Calculated properties

r²SCAN+rVV10 run on SnSbTe3 in #11, 2D form, 2 layers finished: mean NN distance = 2.994 angstrom, vertical distance between the top and bottom atoms = 17.92 angstrom, mean layer spacing = 10.51 angstrom
PET-OMat-S (machine-learned potential) run on Fe2CoB2 in #127 finished: B0 = 234 GPa
HISS+SOC run on Na2Li2PbSb2 (10-11) in #166, 8.4 Å film finished: electron affinity = 3.20 eV
SCAN run on HfSe2 in #166, 2D form, 1 layer finished: computed Eg^dir = 1.764 eV; vs expt.: bulk HfSe2 (1T, P-3m1): smallest direct gap 2.02 eV (reflectivity)
PBEsol+D3(BJ) run on Al2GaS3 in #12 finished: mh* (harmonic average over directions) = 1.997 m_0
DFT (PBEsol) run on Sc3RuGa2Al3 (10-10) in #189, 11.4 Å film finished: E_surf = 1.71 J/m^2
HSE12 run on epsilon-Ti2N in P42/mnm, V substituting for Ti, 6.25% V finished: DOS within ~0.4 eV of EF = 0.307 states/eV per atom
DD-PBE0 run on La3CdAlS7 in P63 finished: computed width of the largest electronic gap close to EF = 3.468 eV, computed gap between the highest occupied and lowest unoccupied levels = 3.468 eV
r2SCAN meta-GGA run on Mg4As3 in #220, neutral missing magnesium atom, 56-atom cell, Mg-rich finished: formation energy = 2.27 eV
r2SCAN meta-GGA run on MgZrZn2 (110) in #123, 4.4 Å film finished: mean NN distance = 2.774 angstrom, distance between the top and bottom atomic planes of the slab = 3.033 angstrom, shortest interatomic distance = 2.762 angstrom
r²SCAN+rVV10 run on chalcopyrite-type ZnGeP2, cobalt replacing zinc, 1 in 8 finished: total spin moment per cell = 3 μ_B, maximum site-projected spin moment = 2.081 μ_B
HSE06 hybrid DFT run on HgInCl in #139 (remark: doubtful: it includes the strain energy of another functional's geometry) finished: E_f = -0.55 eV per atom
DFT (PBEsol) run on MgHf2Ir3 in P4/mmm, (101) surface, 9.0 Å film finished: DOS within ~0.2 eV of EF = 0.518 states/eV per atom
DFT (PBEsol) run on Fe7Ir in #139, neutral missing iron atom (site 1 of 3), 32-atom cell, Fe-rich finished: formation energy = 2.12 eV
DFT (PBEsol) run on AuCuF6 in P21/c, (010) surface, 11.0 Å film finished: E_surf = 0.51 J/m^2
DFT (PBEsol) run on NbRhNi4 in #216, palladium replacing rhodium, 1 in 4 finished: energy of substitution = -0.22 eV